Simulation summary

PET-OMAD-S (machine-learned potential) gives Hf2 N1 Sc1 in R3m a formation energy of -0.98 eV/atom.
LDA predicts that Cl1 F1 O2 in Cc (remark: doubtful: it includes the strain energy of another functional's geometry) has a formation energy of -0.51 eV/atom.
RPA@PBEsol gives CrCo3 in I4/mmm (remark: doubtful: it includes the strain energy of another functional's geometry) a formation energy of 0.13 eV/atom.
PET-OMat-S (machine-learned potential) predicts that Co1 Fe1 in P-3m1 has a formation energy of -0.04 eV/atom.
r²SCAN gives Cu1 In1 Si1 Te4 in I-4 a formation energy of -0.25 eV/atom.
rev-vdW-DF2 gives Zr3Te2 in I4/mmm a formation energy of -0.74 eV/atom.
r²SCAN gives V2GaSi in P63/mmc a formation energy of -0.01 eV/atom.
rev-vdW-DF2 gives Au1 I1 in Cmcm a formation energy of -0.17 eV/atom. When Au1 I1 (P42/ncm) is measured, the formation enthalpy is 0 eV/atom (powder, 298.15 K, evaluated thermochemical table).
SCAN gives Ag2 Ba1 Sb2 Sr1 in P-3m1 (remark: doubtful: it includes the strain energy of another functional's geometry) a formation energy of -0.88 eV/atom.
r²SCAN gives Ge2 Ni1 Pd1 Si2 Zr4 in Cm a formation energy of -0.93 eV/atom.
vdW-DF2 gives Cs1 I6 Rb1 Sn1 in P4/nmm a formation energy of -1.19 eV/atom.
MACE-MPA-0 (machine-learned potential) gives C2 Hf1 V2 in R-3m a formation energy of -0.57 eV/atom.
LDA gives SrIn2S4 in I422 (remark: doubtful: it includes the strain energy of another functional's geometry) a formation energy of -1.10 eV/atom.
r²SCAN predicts that F6 Sc1 W1 in Fm-3m has a formation energy of -3.00 eV/atom.
WC gives CoPt3GeSi3 in Pm (remark: doubtful: it includes the strain energy of another functional's geometry) a formation energy of -0.64 eV/atom.
r²SCAN gives ScSnIO6 in P312 (remark: doubtful: two programs disagree under PBEsol) a formation energy of -1.67 eV/atom.
SCAN predicts that Ba1 Cu2 Sn2 Y1 in P-3m1 (remark: doubtful: it includes the strain energy of another functional's geometry) has a formation energy of -0.64 eV/atom.
GGA-PBEsol gives In5GeS4 in I4/m a formation energy of -0.40 eV/atom.
PET-OMat-S (machine-learned potential) gives Ge1 Rh8 in I4/mmm a formation energy of -0.07 eV/atom.
r²SCAN gives Pt5 Ta1 in P4/mmm a formation energy of -0.31 eV/atom.
SevenNet-0 (machine-learned potential) predicts that C1 Ga1 O1 Y1 in R-3m has a formation energy of -1.34 eV/atom.
PET-OMAD-S (machine-learned potential) gives Cs2ScI5 in P4/mmm a formation energy of -1.56 eV/atom.
GGA-PBEsol gives Ca1 I6 K2 Pb1 in Fm-3m a formation energy of -1.35 eV/atom.
HSE06 gives Cu1 Ta1 W2 in Fm-3m (remark: doubtful: it includes the strain energy of another functional's geometry) a formation energy of 0.56 eV/atom.